Computed values

With PBEsol, we obtain for BSiSbN4 in R3 a volume per atom of 14.7 Å^3/atom.
With r2SCAN, we obtain for half-Heusler YNiSb a volume per atom of 21.2 Å^3/atom. Experimentally, it has a volume of 20.96 Å³/atom (diffraction).
Calculations on RuNiCu5Al in Pmm2 with r2SCAN yield a volume per atom of 11.9 Å^3/atom.
With SevenNet-0+D3(BJ) (machine-learned potential), we obtain for BiPOS2 in P4/nmm (at 1 GPa) a volume per atom of 18.5 Å^3/atom.
Calculations on PdCoSi4 in R-3m with r2SCAN yield a volume per atom of 14.1 Å^3/atom.
Calculations on Ti2CrN in P63/mmc with PBEsol yield a volume per atom of 12.0 Å^3/atom.
Calculations on MgCdPbHgSe4 in I-4 (at 6 GPa) with r2SCAN yield a volume per atom of 27.7 Å^3/atom.
Calculations on Fe3Ge in Pm-3m (-1% uniaxial strain along [001]) with r2SCAN (remark: doubtful) yield a volume per atom of 12.4 Å^3/atom. Experiment gives unstrained Fe3Ge (P63/mmc) a volume of 12.21 Å³/atom (diffraction).